Calculations on the (100) surface of Li1 P1 Si1 Zr1 in P4/nmm, no. 129 (film 3.5 angstroms in thickness) with DFT (LDA) yield a surface energy of 1.7 J/m2. With DFT-r2SCAN, we obtain for a neutral missing S atom (V(S)) (next to 1 Cd and 3 Zn) in ordered Cd0.75Zn0.25S0.5Se0.5 in P3m1, no. 156 (32 atoms/cell) a mean outward shift of the defect site's first shell of neighbours of -0.001 Å and a largest shift of a host atom of 0.859 Å. With DFT-PBE, we obtain for the (001) surface of ordered Mg0.6Zn0.4O in Immm, no. 71 (film 15.1 angstroms in thickness) an electron affinity of 4.5 eV. With DFT-PBEsol, we obtain for silicon ditelluride (SiTe2) in I-42d, no. 122 a volume of 32 Å³/atom. Calculations on Au4 In4 Sb3 Sn1 in Amm2, no. 38 with optB88-vdW yield a density of states within about 0.4 eV of the Fermi level of 0.400 states/eV per atom. With DFT-r2SCAN, we obtain for the (10-10) surface of hcp hafnium metal in P63/mmc, no. 194 (film 8.3 angstroms in thickness) a density of states within about 0.2 eV of the Fermi level of 1.337 states/eV per atom. With DFT-PBE, we obtain for Ca2 O6 Ru1 Ti1 in P4/mmm, no. 123 a net moment of 0.0 μB/atom. Calculations on an atomically thin sheet of Mo1 Nb3 O8 with DFT-PBEsol (remark: doubtful: the cell and its end members may not have kept one structure) yield an energy of mixing from MoO2 and NbO2 as such sheets of 3.929 meV/atom. Calculations on a neutral missing S atom (V(S)) (next to 2 Si and 1 Sn) in ordered Sn0.5Si0.5SSe in Pm, no. 6 (24-atom simulation cell, with respect to the elemental phases) with DFT (LDA) (remark: doubtful: it includes the strain energy of another functional's geometry) yield a defect formation energy of 1.5 eV. With r2SCAN+D3(BJ), we obtain for an atomically thin sheet of Bi1 S1 Sb1 Te2 in R3m, no. 160 (2L) a computed band gap of 0.7 eV. With DFT-PBEsol, we obtain for the (001) surface of CoCu2 in I4/mmm (16.5 Å film) a density of states within about 0.2 eV of the Fermi level of 0.865 states/eV per atom, a spin polarisation near the Fermi level of -61.71 % and a largest spin moment on one atom of 1.620 μB. With PBE+D3(BJ), we obtain for a P substitutional on Se (P(Se)) in a sheet of ordered AlSe0.5S0.5 (1-in-9 replacement) an ionization energy of 5.6 eV. With DFT-PBE, we obtain for gallium sesquioxide (Ga2O3) in R-3, no. 148 (remark: doubtful: it includes the strain energy of another functional's geometry) an energy of formation of -1.7 eV/atom. Experimentally, Ga2O3 (C2/m) has a formation enthalpy of -1089 kJ/mol (298 K, Kubaschewski thermochemical tables). Calculations on a (311)-cut slab of elemental rhodium (Rh) (~11 Å thick) with DFT-r2SCAN yield a density of states within about 0.2 eV of the Fermi level of 1.429 states/eV per atom. With DFT (LDA), we obtain for a Pb substitutional on Sc (Pb(Sc)) in Al1 In2 O6 Sc1 in R3, no. 146 (1-in-4 replacement) a computed widest gap near the Fermi level of 1.358 eV and a computed gap between filled and empty levels of 0.000 eV. Calculations on a neutral missing Ag atom (V(Ag)) (10-fold site) in beta-disilver telluride in P21/c, no. 14 (24 atoms/cell) with DFT-PBEsol yield a density of states within about 0.4 eV of the Fermi level of 0.272 states/eV per atom.